Computed values

Pb$_{2}$TaSnO$_{6}$ (P4/mmm)
functional: LDA
volume: 13 A^3/atom

PbSnSeTe (R3m), at 2 GPa
functional: PET-OMAD-S (machine-learned potential)
volume: 29 A^3/atom

Pb3S2Se (Cmcm)
functional: PET-OMAD-S (machine-learned potential)
volume: 27 A^3/atom

InCu$_{2}$ (P$\bar{3}$m1)
functional: PET-OMAD-S (machine-learned potential)
volume: 15 A^3/atom

TaNb$_{4}$N$_{5}$ (R$\bar{3}$m), at a pressure of 12 GPa
functional: r2SCAN+rVV10
volume: 11 A^3/atom

Ni$_{21}$B$_{6}$Sb$_{2}$ (Fm$\bar{3}$m)
functional: PBE
volume: 10 A^3/atom
experimental value: volume 10.22 Å³/atom (diffraction)

B2 TiPt (Pm-3m)
functional: CHGNet 0.3.0 (machine-learned potential)
volume: 16 A^3/atom
experimental value: volume 16.26 Å³/atom (diffraction)

AlBNP (P$\bar{6}$m2), under uniaxial strain of +1% in the [11$\bar{2}$0] direction
functional: RPBE+D3
volume: 15 A^3/atom

HfAu$_{2}$ (I4/mmm)
functional: r2SCAN
volume: 18 A^3/atom

Ti3Al5 (P4/mmm)
functional: PET-OMAD-S (machine-learned potential)
volume: 16 A^3/atom

BaZnF$_{4}$ (Cmc2$_{1}$), under uniaxial strain of +1% in the [100] direction
functional: CHGNet 0.3.0 (machine-learned potential)
volume: 16 A^3/atom
experimental value: unstrained BaZnF4 (Cmc21): volume 14.93 Å³/atom (290 K, diffraction)

alpha-Si3N4 (P31c)
functional: PET-MAD-S 1.6+D3(BJ) (machine-learned potential)
volume: 10 A^3/atom
experimental value: volume 10.49 Å³/atom (diffraction)

YSc$_{2}$In$_{2}$N$_{5}$ (I4/mmm)
functional: PET-OMAD-S (machine-learned potential)
volume: 12 A^3/atom

CdZnTe$_{2}$ (P3m1)
functional: CHGNet 0.3.0 (machine-learned potential)
volume: 33 A^3/atom

LuH$_{2}$Cl (P6/mmm)
functional: PBE
volume: 16 A^3/atom

beta-InSe
functional: LDA
volume: 28 A^3/atom